First-principles data

crystal, symmetry, case, functional, remark, result, lab value
rock salt BaS, -, -, LDA, -, average volume per atom 31.1 Å³ per atom, volume 32.58 Å³/atom (diffraction)
trigonal CaSrNI, "P-3m1, no. 164", "P3m1 ordered phase, 50% dissimilar pairs", HSE06, -, calculated VBM–CBM gap 3.02 eV, -
tetragonal Ag2Mg3P2S, "P4/mmm, no. 123", -, PET-OMAD-S (machine-learned potential), -, average volume per atom 17.6 Å³ per atom, -
BaCaBiBr, R-3m, -4.5% uniaxial strain along [1-100], r²SCAN, doubtful, average electron effective mass 0.69 mₑ, -
Ni4Sn3Sb, C2/m, -, r²SCAN, -, average volume per atom 17.0 Å³ per atom, -
orthorhombic WMoV2S8, "Pmm2, no. 25", cell parameters taken from Ta2MoWS8, r2SCAN-L, -, electronic DOS in a window of about ±0.4 eV centered on the Fermi energy 0.523 states/eV per atom, -
cubic SnPd3, "Fm-3m, no. 225", -, PBEsol, doubtful: the cell is unstable against strain in DFT, elastic constant C11 165.9 GPa; elastic constant C12 186.6 GPa; elastic constant C44 88.89 GPa, -
trigonal ordered Ti0.8Zr0.2Se2, "P-3m1, no. 164", -, rev-vdW-DF2, -, average volume per atom 22.1 Å³ per atom, -
hexagonal ZrSSe, "P6_3mc, no. 186", -, TASK, -, average electron effective mass 0.74 mₑ, -
VSe2, R3m, -, r2SCAN+D3(BJ), -, calculated VBM–CBM gap 0.00 eV, -
rhombohedral CoSrF6, "R-3m, no. 166", -, r2SCAN+rVV10, -, calculated VBM–CBM gap 0.70 eV, -
rhombohedral Sc2SeTe2, "R-3m, no. 166", +1.6% (0001) biaxial strain, r2SCAN+rVV10, -, lattice parameter a 4.059 Å; unit cell dimension c 29.53 Å; theoretical density 5.013 g/cm3; mean nearest-neighbour (NN) spacing 2.840 Å; shortest bond length from Sc to its first coordination sphere 2.828 Å; distance from Sc to its farthest first-shell neighbor 2.888 Å, -
monoclinic MoTa4Nb, "C2/m, no. 12", -, r²SCAN, -, compression modulus 207 GPa, -
hexagonal TiNb4C3, "P6_3/mmc, no. 194", under 16 GPa, PBEsol, -, calculated VBM–CBM gap 0.00 eV, -
tetragonal Hf2Si3C5, "I-4m2, no. 119", -, PBEsol, -, average volume per atom 12.3 Å³ per atom, -
Mn2HfTeO8, Cmmm, no spin, PBEsol, -, average volume per atom 10.8 Å³ per atom, -
Co3Cd2, P4/mmm, -, r²SCAN, -, formation enthalpy 0.25 eV/atom, -
LaAsO4, I41/amd, -1% biaxial strain in the (001) plane, r²SCAN, -, calculated E_g^dir 4.820 eV, -
orthorhombic AgCo7, "Fmm2, no. 42", +1% (001) biaxial strain, PBEsol, -, average volume per atom 11.3 Å³ per atom, -
triclinic C22H12Te4, "P-1, no. 2", -, PET-OMat-S+D3(BJ) (machine-learned potential), -, formation enthalpy 0.15 eV/atom, -
hexagonal Mo3TaSe8, "P-6m2, no. 187", -, LDA, -, electronic DOS in a window of about ±0.4 eV centered on the Fermi energy 0.202 states/eV per atom, -
orthorhombic Lu2O3, "Cmcm, no. 63", "ε_biax = -3% in the (010) plane, all other strains zero", PBEsol, -, threshold energy for strong absorption (10 per micrometer) 3.753 eV; optical reflectivity at a wavelength of 589 nm 16.48 %; index of refraction at 589 nm 2.367; extinction coefficient at 589 nm 0.000; index of refraction at 193 nm 2.709; extinction coefficient at 193 nm 0.762, unstrained Lu2O3 (Ia-3): refractive index 1.9349 (at 589 nm)
rhombohedral CrNaTe2, "R-3m, no. 166", -, PBEsol, -, min. optical phonon freq. at Γ (imag. as negative) -66.61 cm⁻¹, -
CuCrO4, Cmcm, -, HLE17, doubtful: this method may have relaxed the cell to another structure than the given one, electronic DOS in a window of about ±0.4 eV centered on the Fermi energy 0.296 states/eV per atom, -